Computed values

crystal, space group, system, experiment, theory, result
orthorhombic CdHgS2 (cadmium mercury sulfide), Pna2_1, +0.75% biaxial strain in the (001) plane, -, mTASK, calculated band gap 1.64 eV
delafossite CoPdO2, R-3m, -2% uniaxial strain along [0001], -, DFT-r2SCAN, volume 10.2 Å³ per atom
Ruddlesden-Popper ZrBa2O4, I4/mmm, +1% uniaxial strain along [001], unstrained ZrBa2O4 (I4/mmm): volume = 17.16 Å³/atom (diffraction), rigid-ion Morse (force field), volume 17.2 Å³ per atom
monoclinic SiC7, Cm, -, -, DFT-PBEsol, volume 6.8 Å³ per atom
rhombohedral Co3PdGeSi3, R3, at 10 GPa, -, DFT-HSE06, density of states within about 0.2 eV of the Fermi level 0.291 states/eV per atom
tetragonal ZrTiSn2Se2 (zirconium titanium tin selenide), P4mm, at 4 GPa, -, HSEsol, density of states within about 0.2 eV of the Fermi level 0.220 states/eV per atom
monoclinic Y2Mn2Ga2Ge (yttrium manganese gallium germanide), C2/m, -, -, optB88-vdW, density of states within about 0.2 eV of the Fermi level 0.691 states/eV per atom
tetragonal ZnAl2Te4 (zinc aluminum telluride), P-42m, -, -, mBEEF, volume 31.1 Å³ per atom